First-principles data

Crystal & Space group & System & experimental value & Functional & Remark & Result \\
\hline
zinc-blende InP & F-43m & (110) slab, 10.5 Å thick film & electron affinity 4.38 eV (single crystal, (110) face, photoelectric threshold minus gap) & HSE06@PBE & - & EA 3.96 eV \\
Mo6CoIr & Pm-3 & - & - & DFT (LDA) & - & density of states within about 0.4 eV of the Fermi energy 1.183 states/eV per atom; spin polarisation near the Fermi level -6.76 %; max. atomic spin moment ms 1.089 Bohr magnetons \\
Hf2SSeTe2 & P3m1 & neutral S vacancy, 24-atom cell, from the pure elements & - & rev-vdW-DF2 & - & defect formation enthalpy ΔHf 4.59 eV \\
face-centered cubic Pd & - & - & volume 14.71 Å³/atom (diffraction) & MEAM (force field) & - & V/N 14.7 A^3/atom \\
TaSbO5 & Amm2 & W_Sb, 1/4 substitution & - & DFT (r2SCAN) & doubtful: it includes the strain energy of another functional's geometry & substitutional energy -2.33 eV \\
Al2B3As3P2 & Cm & - & - & PET-MAD-S 1.6+D3(BJ) (machine-learned potential) & - & longitudinal wave speed cL in a polycrystal 7.227 km s⁻¹; transverse elastic wave velocity in the polycrystal 4.393 km s⁻¹; ΘD (elastic) 576.3 K \\
Zn2SSe & P63mc & (10-10) surface, 16.8 Å film & - & DFT-PBEsol & - & E_vac − E_VBM 5.52 eV \\
Ru2CuAl & Pmn21 & - & - & DFT (LDA) & doubtful: it includes the strain energy of another functional's geometry & formation energy -0.09 eV/atom \\
In3P2As & Imm2 & - & - & PET-OMat-S (machine-learned potential) & - & modulus of rigidity (Hill average) 29.69 GPa; Hill Young's modulus EH 75.29 GPa \\
ZnGeN2 & R-3m & (10-10) slab, 5.1 Å thick film & - & PET-MAD-S 1.6 (machine-learned potential) & - & surface energy σ 1.38 J/m^2 \\
rock-salt TlBr & - & (001) slab, 16.9 Å thick film & bulk TlBr (CsCl structure, Pm-3m): smallest direct gap 3.02 eV (4.2 K, X6+ to X6-) & PBE0@PBE & - & calculated minimum vertical band gap 3.959 eV \\
Mg3Sn & P63/mmc & - & - & DFT (r2SCAN) & - & V/N 22.2 A^3/atom \\